First-principles data

Formula & Symmetry & Method & Remark & Result & measured \\
\hline
ordered TaW$_{0.5}$Mo$_{1.5}$P & Fmm2, #42 & r²SCAN & - & volume 15 Å³/atom & - \\
Ba$_4$Br$_4$FN & I222, #23 & r²SCAN+rVV10 & - & magnetic moment 0.0 μB/atom & - \\
Fe$_2$GeMn$_2$ & P4/nmm, #129 & r²SCAN & - & density ρ 7.39 g/cm³; formation energy with respect to competing phases 118 meV per atom; atomization energy per atom 3.93 eV/atom; DOS at the Fermi level 0.55 per eV per atom & - \\
NaAgI2 & P4/mmm & r²SCAN with spin-orbit coupling & - & energy gap from the r2SCAN meta-GGA with spin-orbit interaction 1.20 eV & - \\
NaCl-type GdS & - & r²SCAN & - & volume 22 Å³/atom & - \\
B$_2$F$_2$KLiO$_3$ & R32, #155 & HSE06 & - & calculated E$_g$^dir 7.89 eV & - \\
ordered Cs$_{3.5}$K$_{3.5}$AsTe$_2$ & P3m1, #156 & PBE & - & density ρ 3.04 g/cm³; formation energy with respect to competing phases 34 meV per atom; atomization energy per atom 2.06 eV/atom & - \\
Li4Yb3SnBi2 & I4mm & r²SCAN+rVV10 & - & volume 24 Å³/atom & - \\
InPa(BO3)2 & R-3 & r²SCAN & - & volume 15 Å³/atom & - \\
Co$_4$NiPt & C2, #5 & r²SCAN & - & E$_f$ 0.0 eV/atom & - \\
Eu3GaO6 & Cmc21 & r²SCAN & - & volume 14 Å³/atom & volume 14.07 Å³/atom (diffraction) \\
Cs$_2$I$_6$Ni & Fm$\bar{3}$m, #225 & r²SCAN+rVV10 & - & density ρ 5.20 g/cm³; atomization energy per atom 2.54 eV/atom & - \\
ordered Sr$_{0.75}$Ca$_{0.25}$Si$_2$ & R32, #155 & r²SCAN & - & E$_f$ -0.4 eV/atom & - \\
Ca$_2$MnO$_6$Te & R$\bar{3}$, #148 & r²SCAN+U & - & density ρ 4.84 g/cm³ & - \\
As$_{12}$LaRe$_4$ & Im$\bar{3}$, #204 & r²SCAN & - & site magnetic moment (max.) 0.70 μB; magnetization 0.16 T; absolute DOS spin polarization at E$_F$ 67 %; min(E$_{non}$-FM) − E$_{FM}$ 12 meV per magnetic atom & - \\
As$_2$BaHgMg & I$\bar{4}$m2, #119 & Slack's formula on r²SCAN+rVV10's elastic constants & - & Slack-model lattice thermal conductivity κ$_L$ at 300 K 2.7 W/m-K & - \\
CsTe$_3$TmZn & Cmcm, #63 & r²SCAN & - & volume 36 Å³/atom & volume 34.86 Å³/atom (153 K, diffraction) \\
Mn$_6$Ni$_{16}$P$_7$ & Fm$\bar{3}$m, #225 & r²SCAN & - & calculated E$_{gap}$ 0.0 eV & - \\
B$_2$Co$_2$Dy & I4/mmm, #139 & PBE & 4f moments left out & magnetic moment 0.0 μB/atom & - \\
CuInMo$_2$O$_8$ & R$\bar{3}$, #148 & r²SCAN & - & volume 24 Å³/atom & CuInMo2O8 (C2/c): volume 11.46 Å³/atom (diffraction) \\
CaBePN3 & Cc & r²SCAN & - & E$_f$ -1.2 eV/atom & - \\
Mn$_2$O$_3$ & C2/c, #15 & r²SCAN+U & - & density ρ 5.05 g/cm³ & Mn2O3 (phase not stated): density 4.89 g/cm³ (298 K) \\
La$_3$MoN$_5$ & I4/mcm, #140 & HSE06 & - & calculated E$_{gap}$ 1.5 eV & - \\
AlO$_4$Ta & I4$_1$md, #109 & HSE06 & - & calculated E$_g$^dir 4.35 eV; calculated SOC-corrected band gap 4.34 eV; density ρ 7.32 g/cm³; formation energy with respect to competing phases 51 meV per atom & AlO4Ta (alumotantite, Pbcn): density 7.47 g/cm³ \\